Computed values

PBEsol predicts that orthorhombic nickel monogermanide (001) (Pnma) (11.5-Å-thick slab) has a work function of 4.45 eV.

PBE+D3(BJ) predicts that a sheet of TaS2 (R-3m) (4 layers) has a work function of 5.08 eV. In experiments on TaS2 (P63/mmc), the work function is 5.6 eV.

PBE predicts that the (100) surface of SnPb2CGe2 (I-4m2) (4.2 Å film) (remark: doubtful) has a work function of 4.36 eV.

r²SCAN gives LiPd2Cu (110) (Fm-3m) (6.4-Å-thick slab) a work function of 4.54 eV.

PBE predicts that the (11-20) surface of O3-NaCoO2 (R-3m) (7.2 Å film) has a work function of 3.38 eV.

r2SCAN+SOC gives Ga3PBi2 (100) (Imm2) (6.4-Å-thick slab) a work function of 4.52 eV.

PBE predicts that the (10-10) surface of RhPt (R-3m) (6.3 Å film) has a work function of 5.14 eV.

PBE predicts that a (10-10)-oriented film of molybdenum monocarbide (approximately 10 Å thick, with P on the outermost C sites) has a work function of 4.99 eV.

PBEsol predicts that cadmium monoxide (001) (Fm-3m) (4.7-Å-thick slab) (remark: doubtful) has a work function of 5.01 eV.

r²SCAN gives PdNiSi2 (100) (Pmn21) (8.5-Å-thick slab) a work function of 4.76 eV.

PBE+D3(BJ) predicts that an atomically thin sheet of Sn2Ge2H (Cl-terminated in place of the outermost H) has a work function of 5.92 eV.

PBEsol gives PtPdGeSi (010) (P21/m) (5.4-Å-thick slab) a work function of 4.69 eV.

PBE gives a (100)-oriented film of NbV (approximately 8 Å thick, with W on the outermost V sites) (remark: doubtful) a work function of 3.89 eV.

r²SCAN predicts that MoFe2B4 (001) (Immm) (18.8-Å-thick slab) (remark: doubtful) has a work function of 4.36 eV.

PBEsol predicts that LaAu (010) (Cmcm) (5.7-Å-thick slab) has a work function of 2.65 eV.

PBE gives Mn2CoNi (110) (P4/mmm) (6.1-Å-thick slab) a work function of 4.41 eV.

PBE gives the (001) surface of Cu (Fm-3m) (7.3 Å film) a work function of 4.47 eV. When it is measured, the work function is 4.6 eV (single crystal, (001) face).

LDA predicts that ScZn2 (001) (I41/amd) (17.7-Å-thick slab) has a work function of 3.64 eV.

PBE predicts that the (110) surface of Ru2Pt2NiAl5 (P4mm) (4.4 Å film) has a work function of 4.79 eV.

r²SCAN gives lanthanum hexaboride (110) (Pm-3m) (5.8-Å-thick slab) a work function of 4.88 eV. In the lab, the (110) surface of LaB6 (Pm-3m) shows a work function of 2.5 eV (single crystal, (110) face, 298 K, clean, photoelectron spectroscopy).

PBEsol gives HfZrN2 (11-20) (P-6m2) (9.4-Å-thick slab) a work function of 3.88 eV.

rSCAN gives WMoSi4 (110) (Cmme) (5.9-Å-thick slab) a work function of 4.98 eV.

LDA predicts that Sr2Pt2Cd (100) (Immm) (6.8-Å-thick slab) has a work function of 3.43 eV.

r²SCAN predicts that a substitutional As impurity at the Te site (As_Te) (site 1 of 3) in a sheet of Hf2ZrSe3Te3 (11.1% As-doped) has a work function of 5.33 eV.

PBEsol predicts that PtCrSb2 (10-10) (P-3m1) (7.1-Å-thick slab) has a work function of 4.74 eV.

PBEsol gives B27 iron monoboride (001) (4.0-Å-thick slab) a work function of 4.73 eV. Measurements on FeB (Pnma) find a work function of 3.6 eV.

r²SCAN gives HfNiSi2 (100) (Pmn21) (3.8-Å-thick slab) a work function of 4.45 eV.

PBEsol predicts that face-centered cubic palladium (111) (17.9-Å-thick slab) has a work function of 5.37 eV. In experiments on it, the work function is 5.67 eV ((111) face, from a review of measurements).

HSE06 predicts that a substitutional Pb impurity at the Bi site (Pb_Bi) (site 2 of 2) in a sheet of Bi2InSbS2Te4 (site fraction 1/4) has a work function of 5.65 eV.

PBEsol gives the (001) surface of rock-salt TiN (Fm-3m) (6.3 Å film) a work function of 2.96 eV. Measurements on TiN (Fm-3m) find a work function of 4.5 eV (approximate value).

PBEsol predicts that TiNbN2 (001) (I41/amd) (8.6-Å-thick slab) has a work function of 2.93 eV.

vdW-DF2 gives the (010) surface of NiSi (Pmmn) (8.2 Å film) a work function of 4.83 eV. As measured, NiSi (Pnma) has a work function of 4.82 eV.